Calculated properties

SnSi3O8 [C2/m, No. 12] was studied in r²SCAN, where its computed largest eigenvalue gap in the neighborhood of the Fermi level equals 4.323 eV and its computed energy gap between occupied and unoccupied states equals 4.323 eV.
Within GGA-PBEsol, Nb(Ti) in Sr3ZrTi2O9 [P-3, No. 147] (1 of 6 replaced) is found to have a computed largest eigenvalue gap in the neighborhood of the Fermi level of 2.338 eV and a computed energy gap between occupied and unoccupied states of 0.000 eV.
Within HSE06@PBE, Se(Te)^0 (next to 3 In) in In3GaTe2Se2 [P3m1, No. 156] (32-atom supercell) is found to have a computed largest eigenvalue gap in the neighborhood of the Fermi level of 0.694 eV and a computed energy gap between occupied and unoccupied states of 0.694 eV.
Within rev-vdW-DF2, S(Se)^0 in In2SeS [R3m, No. 160] (28-atom supercell) is found to have a computed largest eigenvalue gap in the neighborhood of the Fermi level of 0.365 eV and a computed energy gap between occupied and unoccupied states of 0.365 eV.
V(Sc)^0 in ScInN2 [R-3m, No. 166] (in-plane biaxial strain of -2%, (0001) orientation (pseudocubic {111}), 28-atom simulation cell) was studied in GGA-PBEsol, where its computed largest eigenvalue gap in the neighborhood of the Fermi level equals 2.041 eV and its computed energy gap between occupied and unoccupied states equals 0.000 eV.
Cs2HgS2 [P21/c, No. 14] was studied in LDA, where its computed largest eigenvalue gap in the neighborhood of the Fermi level equals 2.103 eV and its computed energy gap between occupied and unoccupied states equals 2.103 eV.
Within HSE06, Br(Cl) in lanthanum trichloride [P-3, No. 147] (1 of 18 replaced) is found to have a computed largest eigenvalue gap in the neighborhood of the Fermi level of 5.555 eV and a computed energy gap between occupied and unoccupied states of 5.555 eV. Experimentally, undoped LaCl3 (P63/m) has a band gap of 7.0 eV.
Within HSE06@PBE, I(Cl) in α-caesium chloride (1 of 16 replaced) is found to have a computed largest eigenvalue gap in the neighborhood of the Fermi level of 6.006 eV and a computed energy gap between occupied and unoccupied states of 6.006 eV. Experiment gives undoped CsCl (Pm-3m) a band gap of 8.3 eV.
Ge(B) in AlBN2 [P3m1, No. 156] (-1% (0001) epitaxial strain, dopant fraction 1/9) was studied in GGA-PBEsol, where its computed largest eigenvalue gap in the neighborhood of the Fermi level equals 2.493 eV and its computed energy gap between occupied and unoccupied states equals 0.000 eV.
Within mBJ, H(i)^0 in rubidium hexachloroplumbate(IV) [Fm-3m, No. 225] (36-atom supercell) is found to have a computed largest eigenvalue gap in the neighborhood of the Fermi level of 3.673 eV and a computed energy gap between occupied and unoccupied states of 1.483 eV.
Within rev-vdW-DF2, MoSSe [P-6m2, No. 187] (ε_biaxial = -0.75%, strain plane (0001)) is found to have a computed largest eigenvalue gap in the neighborhood of the Fermi level of 0.890 eV and a computed energy gap between occupied and unoccupied states of 0.890 eV. When MoSSe (P3m1) is measured, the band gap is 1.96 eV (film, 1 layer, 13 K, scanning tunnelling spectroscopy).
Ge substituting for As (site 1 of 2) in Al4PAs2Sb [Pm] (12.5% Ge) was studied in PBE+D3(BJ), where its computed largest eigenvalue gap in the neighborhood of the Fermi level equals 0.903 eV and its computed energy gap between occupied and unoccupied states equals 0.000 eV.
Cu(Cd) in cadmium dichloride [P-4m2, No. 115] (1 of 8 replaced) was studied in HSE06 (remark: doubtful), where its computed largest eigenvalue gap in the neighborhood of the Fermi level equals 2.491 eV. As measured, undoped CdCl2 (R-3m) has a band gap of 6.4 eV (single crystal, near-normal-incidence reflectance).
A neutral Ge interstitial in Mg2TiGeO6 [R3] (40-atom cell) was studied in BLYP, where its computed largest eigenvalue gap in the neighborhood of the Fermi level equals 1.736 eV and its computed energy gap between occupied and unoccupied states equals 1.600 eV.
Within HSE06, Te(Cl) in a sheet of scandium trichloride (1 of 24 replaced) (remark: doubtful) is found to have a computed largest eigenvalue gap in the neighborhood of the Fermi level of 1.954 eV.
Within r²SCAN, Bi substituting for Mo in a sheet of WMoS4 (25% Bi) is found to have a computed largest eigenvalue gap in the neighborhood of the Fermi level of 0.536 eV and a computed energy gap between occupied and unoccupied states of 0.000 eV.